DFT results

PBEsol+SOC predicts that HfPo (space group #216) (remark: doubtful) has a mean Fermi velocity ⟨v<sub>F</sub>⟩ of 2.265 10⁵ m/s. LDA (VWN) gives WSb2 (space group I4/mcm) (remark: doubtful: it includes the strain energy of another functional's geometry) a structural energy difference relative to the Pnnm form of -89.10 meV/atom. r2SCAN gives Ge<sub>6</sub>SSe<sub>2</sub>Te<sub>3</sub> (space group #12) (at 1 GPa) a cell volume per atom of 23 Å^3/atom. LDA predicts that Sr2V2O5 (space group Pmmm) has a calculated bandgap energy of 0.0 eV. HSE06 gives Ag<sub>3</sub>AsO<sub>4</sub> (space group #218) (-3% biaxial strain in the (001) plane) (remark: doubtful) a calculated bandgap energy of 1.2 eV. In experiments on unstrained Ag3AsO4 (P-43n), the band gap is 1.55 eV (powder, diffuse reflectance). PBEsol gives WNi<sub>5</sub>Al<sub>4</sub> (space group #123) (-1.5% biaxial strain in the (001) plane) a density of electronic states g(E) within roughly 0.2 eV on either side of the Fermi level of 0.577 states/eV per atom and a ⟨σ<sub>∥</sub>⟩ (tension positive) of -2.845 GPa. r2SCAN gives Ba<sub>3</sub>Al<sub>2</sub>In<sub>4</sub> (space group #12) a d<sub>min</sub>(Al–first shell) of 2.808 angstrom and a longest Al–X distance (X = first-shell neighbor) of 3.103 angstrom. PET-OMat-S (machine-learned potential) predicts that ZnAu<sub>5</sub>P (space group #123) has a ΔE<sub>f</sub> of 0.0 eV/atom. TPSS gives AlB2 (space group P6/mmm) a density of electronic states g(E) within roughly 0.2 eV on either side of the Fermi level of 0.123 states/eV per atom. PBEsol gives TiOsPb (space group #63) a cell volume per atom of 17 Å^3/atom. r2SCAN gives Mo (space group Im-3m) (-1.2% uniaxial strain along [001]) a density of electronic states g(E) within roughly 0.2 eV on either side of the Fermi level of 0.570 states/eV per atom, a mean Fermi velocity ⟨v<sub>F</sub>⟩ of 8.419 10⁵ m/s, a strain energy per atom of 3.358 meV/atom and a longitudinal stress in uniaxial tension (+) or compression (−) of -5.399 GPa. HSE06 predicts that Ni<sub>2</sub>SSe<sub>2</sub> (space group #166) has a calculated bandgap energy of 0.0 eV. EAM (force field) gives CoPdNi3 (space group Imm2) (+2.4% uniaxial strain along [001], other dimensions held) a strain energy per atom of 4.330 meV/atom and a longitudinal stress in uniaxial tension (+) or compression (−) of 4.669 GPa. HSE06+D3(BJ) predicts that AsSb (space group #186) (remark: doubtful: it includes the strain energy of another functional's geometry) has a structural energy difference relative to the C2/m form of 294.4 meV/atom. optPBE-vdW predicts that C<sub>6</sub>H<sub>16</sub>O<sub>4</sub>P<sub>2</sub> (space group #2) (at 8 GPa) has a conduction-band effective mass of 1.01 mₑ. r2SCAN+rVV10 gives C<sub>34</sub>H<sub>16</sub> (space group #14) a conduction-band effective mass of 1.26 mₑ. PBEsol gives MnCo<sub>3</sub>Al<sub>2</sub> (space group #164) (+3% uniaxial strain along [0001]) a cell volume per atom of 11 Å^3/atom. rev-vdW-DF2 predicts that SnZnSi2O6 (space group R3) has a conduction-band effective mass of 0.93 mₑ. r2SCAN+D4 gives C<sub>6</sub>FI<sub>2</sub>N<sub>3</sub>O<sub>6</sub> (space group #5) (remark: doubtful) a conduction-band effective mass of 3.32 mₑ. rev-vdW-DF2 gives Nb3TeI7 (space group P3m1) (-1.6% uniaxial strain along [11-20]) a cell volume per atom of 31 Å^3/atom. HSE12 predicts that ordered TiTa<sub>0.5</sub>Nb<sub>0.5</sub>Co<sub>6</sub> (space group #123) (+1.6% uniaxial strain along [100]) has a density of electronic states g(E) within roughly 0.4 eV on either side of the Fermi level of 0.193 states/eV per atom. MACE-MPA-0 (machine-learned potential) gives GaBiTe<sub>2</sub> (space group #166) a lowest q = 0 optical phonon frequency ν<sub>opt</sub> (minus sign if imaginary) of 45.01 cm-1. BEEF-vdW predicts that CuSn (space group #139) has a density of electronic states g(E) within roughly 0.2 eV on either side of the Fermi level of 0.352 states/eV per atom and a mean Fermi velocity ⟨v<sub>F</sub>⟩ of 10.31 10⁵ m/s. N12 predicts that double perovskite Ca<sub>2</sub>CoTeO<sub>6</sub> (spins ferromagnetic) has a magnetization M of 0.3 μB/atom. r2SCAN predicts that SrSiF6 (space group R-3) has a conduction-band effective mass of 0.54 mₑ. HSE12 gives alpha-TeO<sub>2</sub> a calculated minimum direct band gap of 4.555 eV and a 50th-percentile optical transition energy of 7.818 eV. Experiment gives TeO2 (P41212) a smallest direct gap of 3.79 eV (alpha-TeO2 (paratellurite), powder, diffuse reflectance spectroscopy). PBEsol+DMFT predicts that CdMn<sub>2</sub>Rh<sub>3</sub> (space group #123) has a maximum long-time d-shell magnetic moment in the paramagnetic phase of 3.769 μ_B and an instantaneous d-shell moment (maximum over sites) of 3.906 μ_B. mBEEF gives ZrW<sub>2</sub>NbC<sub>4</sub> (space group #12) (+1.6% biaxial strain in the (001) plane) a density of electronic states g(E) within roughly 0.2 eV on either side of the Fermi level of 0.270 states/eV per atom. r2SCAN+rVV10 gives Fe6IrAl (space group R-3m) a magnetization M of 2.1 μB/atom. SOGGA gives ordered Hf<sub>2</sub>TiSi<sub>0.5</sub>Ge<sub>1.5</sub> (space group #38) (-1.2% uniaxial strain along [100]) a cell volume per atom of 17 Å^3/atom. PBEsol predicts that dolomite CaMgC<sub>2</sub>O<sub>6</sub> (space group #148) has a conduction-band effective mass of 1.85 mₑ. GAM gives NbMoSe<sub>4</sub> (space group #51) (remark: doubtful: it includes the strain energy of another functional's geometry) an energy relative to the ordered Pmmn structure of -0.142 meV/atom.